First-principles data

Compound & Space group & Case & Theory & Remark & Total (electronic + ionic) dielectric constant & lab value \\
\hline
Mo$_{2}$Se$_{3}$Te & P3m1 & (0001) plane strained biaxially by +1% & PBE+D3(BJ) & doubtful & 16.4 & - \\
YPaO$_{4}$ & I4$_{1}$/amd & +4.5% (001) biaxial strain, out-of-plane dimension fixed & r2SCAN+D3(BJ) & - & 34.0 & - \\
MgZn$_{4}$S$_{5}$ & R3m & (0001) plane strained biaxially by -1.5% & r2SCAN & - & 7.9 & - \\
Li$_{2}$SrSnS$_{4}$ & I-42m & - & r2SCAN & - & 9.9 & - \\
zinc-blende ZnS & - & - & PBEsol & - & 9.0 & static permittivity = 8.9 (300 K, oscillator fit to infrared reflectivity) \\
WMoS4 & P-6m2 & +2% uniaxial strain along [1-100], other dimensions held & PBE+D3(BJ) & - & 12.3 & - \\
sodium perrhenate & I4$_{1}$/a & (001) plane strained biaxially by +3.6% & PBEsol & - & 9.0 & - \\
beta-silicon nitride & - & +1.5% (0001) biaxial strain, out-of-plane dimension fixed & PBE & - & 8.4 & unstrained Si3N4 (P63/m): static permittivity = 7.9 (ceramic, hot-pressed, at 10 GHz) \\